Calculated properties

At the HSE06 level, SnSi₄O₉ in C2 shows a lattice constant a of 7.081 Å, a lattice constant b of 11.11 Å, a lattice constant c of 4.351 Å, a density of 3.987 g/cm³, a mean distance to the nearest neighbour of 1.674 Å and a β of the conventional cell of 114.1 °. According to r2SCAN, Sc₇Ge₂Te₂ in Imm2 (uniaxial strain ∥ [001]: +1.5%) has a lattice constant a of 3.998 Å, a lattice constant b of 13.80 Å, a lattice constant c of 9.016 Å, a density of 4.773 g/cm³, a mean distance to the nearest neighbour of 2.808 Å and a shortest distance from Te to its first shell of neighbours of 2.861 Å. According to r2SCAN, SrPdIn₃Ga in Cm has a lattice constant a of 16.95 Å, a lattice constant b of 4.545 Å, a lattice constant c of 7.306 Å, a density of 7.179 g/cm³, a mean distance to the nearest neighbour of 2.817 Å and a β of the conventional cell of 90.51 °. According to PBEsol, GdCuSTe in R-3m has a lattice constant a of 4.379 Å, a lattice constant c of 33.35 Å, a density of 6.846 g/cm³, a mean distance to the nearest neighbour of 2.644 Å, a shortest distance from S to its first shell of neighbours of 2.660 Å and a longest distance from S to its first shell of neighbours of 2.817 Å. According to PBEsol, BiSbSeTe₂ in C2 has a lattice constant a of 10.87 Å, a lattice constant b of 7.808 Å, a lattice constant c of 7.472 Å, a density of 7.241 g/cm³, a mean distance to the nearest neighbour of 2.826 Å and a β of the conventional cell of 105.8 °. According to r2SCAN, LaAuCu₂ in Amm2 has a lattice constant a of 7.188 Å, a lattice constant b of 4.251 Å, a lattice constant c of 9.976 Å, a density of 10.09 g/cm³, a mean distance to the nearest neighbour of 2.686 Å and a shortest distance from Au to another atom of 2.689 Å. According to r2SCAN, La₄PdO₇ in C2/m (uniaxial strain ∥ [100]: -3%) has a lattice constant a of 13.00 Å, a lattice constant b of 4.105 Å, a lattice constant c of 9.318 Å, a density of 6.972 g/cm³, a mean distance to the nearest neighbour of 2.236 Å and a shortest distance from O to its first shell of neighbours of 2.013 Å. Experimentally, La4PdO7 (C2/m) has a = 13.469, b = 4.026, c = 9.448 Å (diffraction, on the paper's own axes). According to r2SCAN+rVV10, Bi4SeS in P-3m1 has a lattice constant a of 4.169 Å, a lattice constant c of 23.95 Å, a density of 8.726 g/cm³ and a mean distance to the nearest neighbour of 2.973 Å. At the HSE06 level, BaHfSb2O8 in C2/m (-0.75% biaxial strain in the (001) plane) shows a lattice constant a of 8.809 Å, a lattice constant b of 5.881 Å, a lattice constant c of 8.040 Å, a density of 5.485 g/cm³, a mean distance to the nearest neighbour of 1.950 Å and a shortest distance from Hf to its first shell of neighbours of 2.022 Å. At the HSE06 level, BaSrAl₄S₈ in C222 (ε_biax = -1% in the (100) plane) shows a lattice constant a of 5.946 Å, a lattice constant b of 10.67 Å, a lattice constant c of 10.75 Å, a density of 2.872 g/cm³, a mean distance to the nearest neighbour of 2.379 Å and a shortest distance from Sr to its first shell of neighbours of 3.112 Å. At the r2SCAN level, Hf₃NbO₈ in P-4m2 (ε_biax = -2.25% in the (001) plane) shows a lattice constant a of 3.478 Å, a lattice constant c of 10.40 Å, a density of 9.982 g/cm³, a mean distance to the nearest neighbour of 2.022 Å, a shortest distance from Hf to its first shell of neighbours of 2.026 Å and a longest distance from Hf to its first shell of neighbours of 2.027 Å. According to HSE06, H₈N₂ClF in F-43m has a lattice constant a of 7.270 Å, a density of 1.565 g/cm³, a mean distance to the nearest neighbour of 1.212 Å, a shortest distance from F to its first shell of neighbours of 2.114 Å and a longest distance from F to its first shell of neighbours of 2.114 Å. At the PBEsol level, wolframite-type NiMoO₄ in P2/c (ferromagnetic alignment) shows a lattice constant a of 4.508 Å, a lattice constant b of 5.612 Å, a lattice constant c of 4.858 Å, a density of 5.909 g/cm³ and a mean distance to the nearest neighbour of 1.867 Å. At the r2SCAN level, Hf₄AuGeC₂ in P-6m2 shows a lattice constant a of 3.293 Å, a lattice constant c of 13.72 Å, a density of 12.98 g/cm³, a mean distance to the nearest neighbour of 2.430 Å, a shortest distance from C to its first shell of neighbours of 2.270 Å and a longest distance from C to its first shell of neighbours of 2.295 Å. At the r2SCAN level, Cd₂SnSiAs₄ in I-42m shows a lattice constant a of 5.833 Å, a lattice constant c of 12.29 Å, a density of 5.333 g/cm³ and a mean distance to the nearest neighbour of 2.479 Å. At the r2SCAN level, Co₂Ni₃Pt₃Al₄ in Pm (pressure: 15 GPa) shows a lattice constant a of 5.322 Å, a lattice constant b of 2.751 Å, a lattice constant c of 10.10 Å, a density of 11.40 g/cm³, a mean distance to the nearest neighbour of 2.423 Å and a shortest distance from Pt to its first shell of neighbours of 2.485 Å.